DFT results

Formula	Symmetry	Case	Functional	Remark	Result	expt.
CoCu2	Fm-3m	-	RPBE	-	density of states within about 0.2 eV of the Fermi level 1.496 states/eV per atom; mean Fermi velocity 1.948 10⁵ m/s; spin polarisation near the Fermi level -78.50 %; largest spin moment on one atom 1.642 μB	-
GaSb	F-43m	on the lattice of InSb	GGA-PBEsol	-	shear modulus (Hill average) 21.89 GPa; Young's modulus (Hill average) 45.79 GPa; elastic constant C11 41.19 GPa; elastic constant C12 4.61 GPa; elastic constant C44 24.69 GPa; Poisson's ratio (Hill average) 0.046	unstrained GaSb (phase not stated): shear modulus = 34.2 GPa (isotropic average); unstrained GaSb (sphalerite, F-43m): Young's modulus = 76 GPa; unstrained GaSb (zincblende, F-43m): Poisson's ratio = 0.31
InGe	F-43m	-	GGA-PBE	-	density of states within about 0.2 eV of the Fermi level 0.716 states/eV per atom; mean Fermi velocity 6.518 10⁵ m/s; elastic constant C11 34.97 GPa; elastic constant C12 37.34 GPa; elastic constant C44 -0.01 GPa	-
beta-cobalt	-	spins ferromagnetic	GGA-PBEsol	-	volume 10 Å³/atom	Co (Fm-3m): volume = 11.13 Å³/atom (diffraction)
TaWZr2Si4	Pmmm	at 2.5 GPa	GGA-PBEsol	-	lattice constant a 3.630 Å; lattice constant b 4.607 Å; lattice constant c 7.570 Å; density 8.650 g/cm³; mean distance to the nearest neighbour 2.593 Å; mean distance from the W site to its 4 nearest neighbours 2.554 Å	-
In2AlGaP3As	Pmm2	at 3 GPa	GGA-PBE	-	lowest optical phonon at the zone centre (negative if imaginary) 62.68 cm⁻¹	-
CoNiSi4	P4/mmm	at 3 GPa	r²SCAN	-	density of states within about 0.2 eV of the Fermi level 0.170 states/eV per atom	-
LiZnCrF6	P-31c	-	PBE+U	-	lattice constant a 5.063 Å; lattice constant c 9.059 Å	-
NbWS4	Cm	-	PBEsol+SOC	-	density of states within about 0.2 eV of the Fermi level 0.455 states/eV per atom	-
HgMnAl4Se8	F-43m	-	GGA-PBE	not the ground state	electron effective mass 0.06 m_e	-
Sr2TiNbO6	P4/mmm	-	GGA-PBE	-	density of states within about 0.2 eV of the Fermi level 0.202 states/eV per atom	-
Cs2Sn2BrCl5	I4/mmm	-	r²SCAN	-	density 3.583 g/cm³; mean distance to the nearest neighbour 3.024 Å; lattice constant a 7.862 Å; lattice constant c 11.40 Å; mean distance from the Sn site to its 6 nearest neighbours 2.804 Å	-
Sc4Al3N7	R-3m	-2% biaxial strain in the (0001) plane	GGA-PBEsol	-	computed smallest direct gap 1.268 eV	-
gadolinium hexaboride	Pm-3m	-	MACE-MPA-0 (machine-learned potential)	-	formation energy -0.5 eV/atom	-
Cs2RbPb3I9	P-3m1	-	GGA-PBE	-	density 4.488 g/cm³; mean distance to the nearest neighbour 3.452 Å; lattice constant a 9.037 Å; lattice constant c 11.06 Å; mean distance from the Pb site to its 6 nearest neighbours 3.195 Å	-
1T-SnSe2	P-3m1	+1.8% shear strain between [1-100] and [0001]	LDA	doubtful	electron effective mass 0.29 m_e	unstrained SnSe2 (trigonal, P-3m1): electron mass = 0.4 m_e
CoNi3Si8	Cmmm	+3% uniaxial strain along [010]	GGA-PBEsol	-	volume 13 Å³/atom	-
C14 TaCr2	-	at 5 GPa	GGA-PBEsol	-	density of states within about 0.4 eV of the Fermi level 0.938 states/eV per atom	-
L12 Ag3In	-	-	PET-MAD-S 1.6 (machine-learned potential)	-	formation energy 0.0 eV/atom	-
W2TiGeSi5	I4mm	+2% biaxial strain in the (001) plane	GGA-PBEsol	-	density of states within about 0.2 eV of the Fermi level 0.251 states/eV per atom; energy relative to the unstrained cell 14.36 meV/atom; mean in-plane stress, positive in tension 8.084 GPa	-
tantalum nitride	P6_3mc	-	GGA-PBEsol	-	volume 13 Å³/atom	TaN (P6/mmm): volume = 11.31 Å³/atom (diffraction)
wurtzite GaN	P63mc	-1.5% biaxial strain in the (0001) plane	GFN1-xTB (tight binding)	-	lowest optical phonon at the zone centre (negative if imaginary) 97.83 cm⁻¹	-
LaBi2	Cmce	-	GGA-PBEsol	-	longest distance from La to its first shell of neighbours 3.523 Å	-
Rb4Pd3Ni3S8	C2	-	GGA-PBEsol	doubtful	electron effective mass 1.09 m_e	-
YSbTe2Se	-	nanosheet	r²SCAN	doubtful	ionization potential 6.3 eV	-
rock salt lithium chloride	-	-	PBE+D3	-	volume 16 Å³/atom	volume = 17.00 Å³/atom (diffraction)
TaVO4	Cmmm	+1.6% biaxial strain in the (001) plane	LDA	-	density of states at the Fermi level 0.499 states/eV per atom; spin polarisation near the Fermi level 85.72 %; largest spin moment on one atom 1.400 μB	-
TiNbN2	Pmm2	-	GGA-PBEsol	without LO-TO splitting	highest zone-center phonon 581 cm-1	-
ZnSnS2	R3m	-	rev-vdW-DF2	-	formation energy -0.6 eV/atom	-
LiBaAs	P-6m2	-1.2% biaxial strain in the (0001) plane	SevenNet-l3i5 (machine-learned potential)	without LO-TO splitting	highest zone-center phonon 337 cm-1	-
TiV2	Fd-3m	-	LDA	without LO-TO splitting	highest zone-center phonon 347 cm-1	-
TaTeSe	-	nanosheet, +2.4% uniaxial strain in its plane, at right angles to a shortest lattice vector	GGA-PBEsol	-	density of states within about 0.2 eV of the Fermi level 0.871 states/eV per atom; energy relative to the unstrained cell 4.990 meV/atom; uniaxial stress, positive in tension 2.079 N/m	-